Computed values

| Crystal | Symmetry | experiment | Method | Electronic contribution to the dielectric constant from r2SCAN |
|---|---|---|---|---|
| KCuThTeS₂ | Cmcm, no. 63 | - | r²SCAN | 5.31 |
| RbHg(CO3)F | P-6 | - | r²SCAN | 2.95 |
| Ca₃SnO | P6₃/mmc, no. 194 | - | r²SCAN | 10.90 |
| InSbBr₆ | C2, no. 5 | - | r²SCAN | 4.45 |
| Sr₄H₄I₃Br | P4mm, no. 99 | - | r²SCAN | 3.97 |
| ZnAlPS | R3m, no. 160 | - | r²SCAN | 6.34 |
| KNaPdTe2 | Cmc21 | - | r²SCAN | 7.64 |
| CaZnF₄ | I4₁/a, no. 88 | - | r²SCAN | 2.27 |
| BeF₆ | I4/mmm, no. 139 | - | r²SCAN | 1.74 |
| ordered Cd₀.₅Zn₀.₅GeO₃ | P2₁/c, no. 14 | - | r²SCAN | 3.72 |
| InSe | R3̄m, no. 166 | InSe (layered, R3m): electronic permittivity 7 (along c, reflectivity) | r²SCAN | 7.14 |
| MoO3 | P31c | MoO3 (Pnma): electronic permittivity 5.7 | r²SCAN | 4.80 |
| SnWO₄ | Cc, no. 9 | - | r²SCAN | 6.24 |
| Ba₂ZnF₆ | Fm3̄m, no. 225 | - | r²SCAN | 2.48 |
| La₂O₂Se | I4/mmm, no. 139 | - | r²SCAN | 5.54 |
| CsHICl | P4/mbm, no. 127 | - | r²SCAN | 2.91 |